Simulation summary

compound	symmetry	lab value	theory	result
orthorhombic LiBO2	No. 36	LiBO2 (P21/c): optical gap 7.56 eV (vacuum-UV transmission cutoff)	HSE06 hybrid DFT	theoretical minimum direct band gap 7.06 eV
orthorhombic SrCaCo2O5	No. 26	-	r2SCAN meta-GGA	theoretical density 4.82 g/cm^3; decomposition energy (negative if stable) 69 meV atom⁻¹; cohesive energy (E_coh) 5.18 eV atom⁻¹
monoclinic Sn5S2I6	No. 12	-	an optimally tuned hybrid with spin-orbit coupling	theoretical E_gap 2.05 eV
tetragonal MnCu2BeAs	No. 129	-	r²SCAN+rVV10	theoretical density 7.07 g/cm^3; decomposition energy (negative if stable) 71 meV atom⁻¹; cohesive energy (E_coh) 3.89 eV atom⁻¹; density of states at the Fermi level 0.22 per eV per atom
orthorhombic Cu2ZnCl4	No. 31	-	HSE06 hybrid DFT	theoretical minimum direct band gap 3.20 eV
monoclinic Ga2S3	-	band gap 3.2 eV	HSE06 hybrid DFT	theoretical minimum direct band gap 2.98 eV
tetragonal CsZn4Sb3	No. 123	-	r²SCAN+rVV10	average volume per atom 27.2 Å^3/atom
CoU2O6	Immm	-	r²SCAN+U	theoretical density 9.56 g/cm^3; decomposition energy (negative if stable) 82 meV atom⁻¹
senarmontite (Sb2O3)	-	formation enthalpy -344.3 kcal/mol for Sb4O6 (senarmontite, 298 K)	r2SCAN meta-GGA	ΔE_f -1.40 eV atom⁻¹
cubic NaThCoH6	No. 216	-	r2SCAN meta-GGA	magnetization M 0.00 μB per atom
monoclinic AlP3O9	No. 14	volume 13.98 Å³/atom (296 K, diffraction)	r²SCAN+rVV10	average volume per atom 15.8 Å^3/atom
AcPaO4	Fd-3m	-	r2SCAN meta-GGA	magnetization M 0.00 μB per atom